## monoclinic Cu2GeHgS3Se in Cm, #8
r2SCAN results
bulk modulus: 73 GPa

## orthorhombic BaCsPS4 in Pnma, #62
r2SCAN results
net moment: 0.00 μB per atom

## zircon-type LuO4V in I41/amd, #141
r2SCAN results
density: 6.30 g/cm³
energy above competing phases: -195 meV/atom
cohesive energy: 6.64 eV/atom
lab value: density = 6.266 g/cm³ (zircon-type, single crystal, 296 K, X-ray density, single-crystal X-ray diffraction)

## Ni2Rh in I4/mmm
r²SCAN with spin-orbit coupling in second variation results
orbital moment of the most magnetic atom in r2SCAN: 0.060 μB

## orthorhombic ordered ZnSn0.5Si0.5N2 in Pmn21, #31
HSE06 results
volume: 11.7 Å³ per atom

## WN2 in P6422
r2SCAN results
net moment: 0.00 μB per atom

## trigonal Ga2Se4V in P-3m1, #164
derived from the RPA on the spins' coupling (on r²SCAN+U's orbitals) results
lead of the best antiparallel order over parallel spins by the RPA: 27 meV per magnetic atom

## chalcopyrite As2MgSn(110) slab
r2SCAN results
surface energy: 0.66 J/m²

## LaAlSi2 in P-3m1, (10-11) surface
r2SCAN results
surface energy: 0.86 J/m²

## orthorhombic Ca4Cu3Pd in Pmm2, #25
r2SCAN results
density: 4.04 g/cm³
energy above competing phases: 8 meV/atom
cohesive energy: 3.29 eV/atom
states at Fermi level: 0.38 per eV per atom

## orthorhombic Cu2Y3 in Cmmm, #65
r2SCAN results
net moment: 0.00 μB per atom

## orthorhombic AuBaLaS3(132) slab in Cmcm, #63
r²SCAN+rVV10 results
surface energy: 0.69 J/m²

## tetragonal NiPt4(231) slab in I4/m, #87
r2SCAN results
work function: 5.26 eV

## Fe2O2(TeO3) in P21/c
r²SCAN+U results
shear modulus: 58 GPa
Young's modulus: 146 GPa

## orthorhombic Ho2S3 in Pnma, #62
HSE06+D3 results
remark: 4f moments left out
net moment: 0.00 μB per atom

## orthorhombic Ge5Ti6 in Ibam, #72
r2SCAN results
energy of formation: -0.71 eV per atom
lab value: formation enthalpy = -771.1 kJ/mol (powder, 298 K, Knudsen effusion mass spectrometry)

## CuMoO4-III in P-1
r²SCAN+U results
volume: 11.2 Å³ per atom
lab value: volume = 11.13 Å³/atom (diffraction)

## chalcopyrite P2SiZn
the RPA on the bulk modulus (on r²SCAN's orbitals) results
bulk modulus by the RPA: 94.7 GPa
lab value: bulk modulus = 97.5 GPa (powder)

## tetragonal Ir2ScSi2(001) slab in I4/mmm, #139
r2SCAN results
work function: 3.22 eV

## rhombohedral BaO8P2Sr2 in R-3m, #166
AFQMC on cohesion (with the RPA's size correction) results
cohesive energy by AFQMC: 5.80 eV per atom
share of the cohesive energy that comes from correlation: 34.3 %

## cubic Cu3Ni4O12Zr in Im-3, #204
r2SCAN results
largest atomic moment: 0.93 μB
magnetisation: 0.32 T
size of the spin polarisation at Fermi level: 100 %
lead of parallel spins over the best other order: 67 meV per magnetic atom

## Y2W2O7 in C2/m
r²SCAN+U+rVV10 results
remark: the magnetic order is undecided
largest atomic moment: 1.44 μB
magnetisation: 0.00 T
lead of parallel spins over the best other order: -10 meV per magnetic atom

## CaV3O5 in P21/m
r²SCAN+DMFT at 600 K results
magnetic ions' share of the states at the poorer edge of the gap by DMFT, taken as 0 if there is no gap or a wide band sets it: 79 %

## monoclinic As3Mn4(10-1) slab in C2/m, #12
r2SCAN results
surface energy: 0.90 J/m²

## orthorhombic Ag2I3Rb in Cmcm, #63
DD-r²SCANH with spin-orbit coupling results
theoretical band gap: 3.97 eV

## C2Te2F6 in P21/c, (010) surface
r²SCAN+D4 results
surface energy: 0.09 J/m²

## rutile F2Zn in P42/mnm, #136
r2SCAN results
shear modulus: 37.6 GPa
Young's modulus: 102 GPa
lab value: shear modulus = 39.4 GPa

## CuZnW2O8 in P1
r²SCAN+U results
largest atomic moment: 0.74 μB
magnetisation: 0.00 T
lead of parallel spins over the best other order: -2 meV per magnetic atom

## Sr2CuGaO3S in P4/nmm
AFQMC on the volume (with the RPA's size correction) results
bulk modulus by AFQMC: 102.5 GPa
volume by AFQMC: 14.62 Å³ per atom
correction by AFQMC to the volume: -0.2 %

## triclinic ordered Sr0.5Ca0.5AlSiN3 in P1, #1
r2SCAN results
net moment: 0.00 μB per atom

## tetragonal Ga5Mn2 in P4/mbm, #127
r2SCAN results
density: 7.32 g/cm³
energy above competing phases: 18 meV/atom
cohesive energy: 3.10 eV/atom
states at Fermi level: 0.35 per eV per atom

## ZnMnSe2 in R3m
r2SCAN results
volume: 23.9 Å³ per atom